[HSE06] neighborite (sodium magnesium trifluoride): lattice constant a = 5.508 Å, lattice constant b = 7.673 Å, lattice constant c = 5.357 Å [experiment: a = 5.483, b = 7.647, c = 5.342 Å (175 K, diffraction, on the paper's own axes)]
[HSEsol] trigonal EuZn₂P₂ in P-3m1, #164: lattice constant a = 4.043 Å, lattice constant c = 6.913 Å [experiment: a = 4.087, c = 7.008 Å (trigonal CaAl2Si2-type, 300 K, powder XRD Rietveld refinement)]
[PBE] hexagonal manganese monoarsenide: lattice constant a = 3.660 Å, lattice constant c = 5.500 Å [experiment: a = 3.71, c = 5.69 Å (NiAs type)]
[r²SCAN+rVV10] tetragonal NaInTe₂ in I4/mcm, #140: lattice constant a = 8.279 Å, lattice constant c = 7.198 Å [experiment: a = 8.33, c = 7.27 Å]
[HSE06] cubic IrSn₂ in Fm-3m, #225: lattice constant a = 6.326 Å [experiment: a = 6.34 Å (fluorite, 298 K)]
[PBE] orthorhombic LuNiSi₃ in Cmmm, #65: lattice constant a = 3.900 Å, lattice constant b = 20.892 Å, lattice constant c = 3.901 Å
[r²SCAN+D3] double perovskite lanthanum magnesium titanate: lattice constant a = 5.542 Å, lattice constant b = 5.561 Å, lattice constant c = 9.591 Å, cell angle β = 125.22 degrees [experiment: a = 5.564 Å (powder XRD, on the paper's own axes)]
[MS2] sanmartinite (zinc tungsten oxide): lattice constant a = 4.667 Å, lattice constant b = 5.718 Å, lattice constant c = 4.897 Å, cell angle β = 90.77 degrees [experiment: a = 4.68, b = 5.712, c = 4.933 Å (wolframite, powder x-ray diffraction, on the paper's own axes)]
[vdW-DF2] rock salt strontium monoselenide: lattice constant a = 6.408 Å [experiment: a = 6.24 Å (NaCl type)]
[PBE0] α-SnO in P4/nmm: lattice constant a = 3.799 Å, lattice constant c = 5.029 Å [experiment: a = 3.8, c = 4.84 Å]
[r²SCAN-L] tetragonal zinc(II) bromide (ZnBr₂) in I4₁/acd, #142: lattice constant a = 11.650 Å, lattice constant c = 21.695 Å [experiment: a = 11.389, c = 21.773 Å (diffraction)]
[rVV10] monoclinic potassium triborate (KB₃O₅) in P2₁/c, #14: lattice constant a = 9.274 Å, lattice constant b = 6.680 Å, lattice constant c = 21.127 Å, cell angle β = 94.89 degrees